First-principles data

Mg4NiSiH4 [Pmm2, No. 25]
functional: DFT (r2SCAN)
total magnetic moment per atom: 0.0 Bohr magnetons per atom

epsilon-FeO(OH) [Pmn21, No. 31]
functional: DFT (PBE)
V/N: 8 Å³ per atom
experimental value: volume 8.19 Å³/atom (diffraction)

Pb3Pa2O8 [I4/mmm]
functional: DFT (r2SCAN)
total magnetic moment per atom: 0.0 Bohr magnetons per atom

Sc-Fe compound Sc2Fe [P-1, No. 2]
functional: DFT (r2SCAN)
remark: the magnetic order is undecided
largest atomic magnetic moment: 2.31 Bohr magnetons
μ0M: 0.00 T
Fermi-level spin polarization magnitude: 0.0 %
energy change from FM to the most stable non-FM ordering: -3.9 meV per magnetic atom